Computed values

PBEsol run on PtGeSeTe (P4/mmm) finished: theoretical bandgap = 0.00 eV
PBE0 run on MgSnN₂ (P3m1) finished: theoretical bandgap = 1.33 eV [experiment: MgSnN2 (alloy, Fm-3m): band gap = 2.3 eV]
rVV10 run on NbTe₂ (R3m) finished: theoretical bandgap = 0.00 eV [experiment: NbTe2 (phase not stated): band gap = 0 eV (metallic, no gap)]
r2SCAN run on Hg₆S₂Se₃Te (P3m1), +1% biaxial strain in the (0001) plane finished: theoretical bandgap = 0.00 eV
PBEsol run on TaWGe₂Si₂ (C2/m) finished: theoretical bandgap = 0.00 eV
r2SCAN run on MgBi (P-6m2), +1% biaxial strain in the (0001) plane (remark: doubtful: it relaxed to a cell whose proportions differ from the given one's by over 8%) finished: theoretical bandgap = 0.00 eV
PBEsol run on In₃Al₂BN₆ (P31m), +1% uniaxial strain along [0001] finished: theoretical bandgap = 0.69 eV
PW91 run on InGaAlAs₃ (Cm) finished: theoretical bandgap = 0.55 eV
PBE run on MgZnO2 (P3m1), +3% uniaxial strain along [11-20] finished: theoretical bandgap = 1.75 eV [experiment: Mg0.5Zn0.5O (alloy): band gap = 4.5 eV (film)]
PBE run on TaMnAl10 (P312) finished: theoretical bandgap = 0.00 eV
PW91 run on calcite-type ZnCO₃ finished: theoretical bandgap = 3.56 eV
r2SCAN+rVV10 run on Sc2InY2N5 (Immm) finished: theoretical bandgap = 1.00 eV
revPBE run on NiHfO3 (R3c) finished: theoretical bandgap = 1.40 eV
B3LYP run on SiS2 (P21/c), +1.5% biaxial strain in the (100) plane, other dimensions held finished: theoretical bandgap = 4.54 eV
PBE+D3(BJ) run on Sb₂Te₃ (R-3m), +1.5% biaxial strain in the (0001) plane finished: theoretical bandgap = 0.00 eV [experiment: unstrained Sb2Te3 (rhombohedral, R-3m): band gap = 0.3 eV]
PBE run on orthorhombic tridymite (SiO₂) (C222₁), -0.75% biaxial strain in the (001) plane finished: theoretical bandgap = 5.65 eV [experiment: unstrained SiO2 (phase not stated): band gap = 8.95 eV]
GLLB-SC run on SiWO5 (Pm), +1.5% biaxial strain in the (001) plane finished: theoretical bandgap = 4.12 eV
HSE06 run on PbCdTe₂ (R-3m) (remark: doubtful: the gap is so narrow that the bands may be crossed or inverted) finished: theoretical bandgap = 0.13 eV
HSE06@PBE run on In2SeS, sheet finished: theoretical bandgap = 2.35 eV
r2SCAN run on Mg₄P₂Se (P4/mmm) finished: theoretical bandgap = 0.00 eV
PBEsol run on Bi₂SbTe₃ (P-3m1), -2.4% biaxial strain in the (0001) plane finished: theoretical bandgap = 0.00 eV
LDA run on PtSe (Fm-3m) finished: theoretical bandgap = 0.00 eV
HSE06@PBE run on cubic LaAlO₃, -1.5% biaxial strain in the (110) plane finished: theoretical bandgap = 5.05 eV [experiment: unstrained LaAlO3 (perovskite, R-3c): band gap = 5.6 eV]
LAK run on WSnS₃Se (P3m1) (remark: doubtful: so small a gap may close between the k-points) finished: theoretical bandgap = 0.09 eV
PBEsol run on Sr₂CaMoO₆ (Fm-3m), on the lattice of Ba2CaMoO6 finished: theoretical bandgap = 2.00 eV [experiment: unstrained Sr2CaMoO6 (P21/c): optical gap = 2.7 eV (at room temperature, from the onset of optical absorption)]
rSCAN run on ordered Sn₀.₂Si₀.₈C (P3m1), +1.5% uniaxial strain along [11-20] finished: theoretical bandgap = 1.19 eV
GW (G0W0 from PBE) run on Tl₂TiF₆ (P-3m1) finished: theoretical bandgap = 7.45 eV
TPSS run on ordered Na₀.₅K₀.₅Cl (P4/mmm) finished: theoretical bandgap = 5.21 eV
HSE06 run on ordered In₀.₅Ga₀.₂₅Al₀.₂₅Sb₀.₂₅As₀.₇₅ (Pmm2), -2% uniaxial strain along [010] finished: theoretical bandgap = 0.90 eV
PBE run on Cd4SnSiO8 (F-43m) finished: theoretical bandgap = 0.43 eV
PBEsol run on AuSi₄ (Ccce), at 2.5 GPa finished: theoretical bandgap = 0.00 eV
PBE run on LuSnPBr (R3m), +0.75% uniaxial strain along [0001] finished: theoretical bandgap = 0.00 eV